Calculated properties

Q: What does rVV10 give for ZrP2O6F2 in P-3m1 (+2% biaxial strain parallel to (0001))?
A: The volume is 13.8 Å³/atom.

Q: What does MACE-MPA-0 (machine-learned potential) give for SrMgCdN2 in I4mm?
A: The volume is 17.7 Å³/atom.

Q: What does hybrid DFT (HSE06) give for Hf2CSn in R-3m?
A: The density of states within about 0.2 eV of the Fermi level is 0.386 states/eV per atom and the mean Fermi velocity is 6.277 10⁵ m/s.

Q: What does PET-OMAD-S (machine-learned potential) give for CsPSSe2 in Immm?
A: The volume is 31.7 Å³/atom.

Q: What does DFT (PBEsol) give for Y3GaN in Pm-3m (+1.6% axial strain along [001] at fixed cross-section)?
A: The resistivity times mean free path, ρλ (along c) is 22.02 10⁻¹⁶ Ω m², the energy relative to the unstrained cell is 3.291 meV/atom and the uniaxial stress, positive in tension is 3.088 GPa.

Q: What does PBE0+SOC give for SrCaNI in P-3m1 (-1.5% equibiaxial strain in (0001), other strain components zero)?
A: The calculated smallest direct gap is 3.741 eV.

Q: What does r2SCAN+D3(BJ) give for WSTe in R3m (-1% biaxial strain parallel to (0001))?
A: The energy relative to the unstrained cell is 3.102 meV/atom and the mean in-plane stress, positive in tension is -2.301 GPa.

Task: estimate the PET-OMat-S (machine-learned potential) result for Nb4TaCN4 in P-6m2.
Answer: shear modulus (Hill average) 198.2 GPa, Young's modulus (Hill average) 490.1 GPa, elastic constant C11 558.9 GPa, elastic constant C12 176.5 GPa, elastic constant C13 148.3 GPa and elastic constant C33 734.6 GPa

Task: estimate the LDA+SOC result for HgF in I4/mmm (at a pressure of 4 GPa).
Answer: calculated smallest direct gap 2.779 eV

Task: estimate the DFT (r2SCAN) result for WN2 in P-6m2.
Answer: mean electronic relative permittivity 13.24 and long-wavelength refractive index (mean over directions) 3.639

Task: estimate the HISS result for Li3CoO4 in Cmmm (remark: not the ground state).
Answer: largest spin moment on one atom 1.552 μB

Q: What does HSE06+BSE give for KY2F7 in Cmmm (in the KSc2F7 lattice)?
A: The refractive index at 589 nm with excitons is 1.580.

Task: estimate the DFT (PBEsol) result for YInSc2B2N6 in Cm (remark: doubtful).
Answer: hole mass (harmonic mean over directions) 0.759 m_e

Q: What does DFT (r2SCAN) give for MgFePt2 in P4/mmm?
A: The net magnetic moment is 0.94 μB/atom.

Task: estimate the DFT (LDA) result for Ge2Si in Fm-3m.
Answer: calculated band gap 0.00 eV

In experiments on unstrained MnGa2Se4 (defective chalcopyrite, I-4), the band gap is 2.67 eV (single crystal, 0 K, temperature-dependent optical absorption).
Q: What does DFT (PBEsol) give for MnGa2Se4 in I-4 (-1.2% biaxial strain in the (001) plane)?
A: The calculated band gap is 0.58 eV.

Q: What does hybrid DFT (HSE06) give for Rb2ZrCl2I4 in C2/m (+1.5% biaxial strain in the (001) plane, other dimensions held)?
A: The calculated band gap is 2.97 eV.

Q: What does DFT (PBEsol) give for Ca2ScC3 in Immm (remark: without LO-TO splitting)?
A: The highest zone-center phonon frequency is 1382 cm-1.

Q: What does PET-OMat-S (machine-learned potential) give for Li3AsO4 in I-42m?
A: The bulk modulus is 66 GPa.

Q: What does DFT (PBEsol) give for ZrF4 in Fdd2 (remark: without LO-TO splitting)?
A: The highest zone-center phonon frequency is 657 cm-1.

Q: What does r2SCAN+rVV10 give for Ni2Ag5 in C2/m?
A: The density of states within about 0.2 eV of the Fermi level is 0.561 states/eV per atom.

Q: What does DD-PBE0 give for HfGeSi2O8 in Immm?
A: The calculated smallest direct gap is 5.291 eV.

Q: What does DFT (PBEsol) give for Sr3GeO4 in Amm2 (remark: doubtful)?
A: The mean electron effective mass is 1.03 m_e.

Task: estimate the hybrid DFT (HSE06) result for LaSc2In2N5 in Imm2 (in the YSc2In2N5 lattice).
Answer: calculated smallest direct gap 1.867 eV